With r²SCAN+U, we obtain for double perovskite La2MgMnO6 a formation energy per atom of -3.20 eV/atom.
With r2SCAN, we obtain for Li4Sr3P4 (Immm) a net magnetization of 0.00 μ_B/atom.
With an optimally tuned hybrid (PBE-based), we obtain for C4O2S4 (P21/c) a calculated difference between the minimum direct gap and the fundamental gap with the optimally tuned hybrid functional of 0.02 eV, an optimally tuned αSR of 42.5 % and a spread of the Wannier function used for tuning of 6.92 Å².
Calculations on neodymium vanadate(310) surface (I41/amd) with r2SCAN yield a specific surface energy of 0.75 J m⁻².
With r2SCAN, we obtain for Zr9C2N4 (P-3c1) a formation energy per atom of -1.29 eV/atom.
Calculations on Ca16ZrGe15O48 (P-1) with r²SCANh yield a formation energy per atom of -2.55 eV/atom.
Calculations on a neutral O vacancy defect (VO) in NaTi2SbO6 (P4mm) with r2SCAN yield a net moment change per monovacancy (ΔM_vac) of 0.00 μ_B.
With r2SCAN, we obtain for PtZnGa (P63/mmc) a ρ of 12.30 g/cm³, an energy above the convex hull of competing phases of 150 meV atom⁻¹, a cohesive energy Ec of 3.75 eV/atom and a DOS at the Fermi level of 0.25 per eV per atom.
With r2SCAN, we obtain for Ta3Mo (Immm) a formation energy per atom of -0.12 eV/atom.
With r²SCAN+U, we obtain for a neutral Mn vacancy in Sr16Mn8O29 (P1) (Mn-rich) an E_f of 5.55 eV.
With HSEsol, we obtain for Cu2GaBSe4 (I-4) a calculated energy band gap of 2.20 eV.
With r²SCAN+rVV10, we obtain for Ba2Zr6BCl17 (I4/m) a ρ of 3.71 g/cm³, an energy above the convex hull of competing phases of -24 meV atom⁻¹ and a cohesive energy Ec of 4.97 eV/atom.
With r2SCAN, we obtain for Ca2Nd2FeNb3O14 (P2/c) a formation energy per atom of -3.13 eV/atom.
With r2SCAN, we obtain for YAuO2 (R-3m) a volume of 16.5 Å3/atom.
With a Pourbaix diagram (r²SCAN, with tabulated energies of ions and oxides), we obtain for Ca5Ga6O14 (Cmc21) (pH: 7) an aqueous decomposition free energy ΔG_pbx at 1.23 V and pH 7 of 0.24 eV/atom, an atomic fraction lost to dissolution or gas evolution at pH 7 and 1.23 V (excluding O and H) of 46 % and a V(O-containing solid products)/V(parent) at pH 7, E = 1.23 V of 0.5.
Calculations on Ga2TeS2 (I41md) with HSE06+D3 yield a calculated energy band gap of 2.95 eV.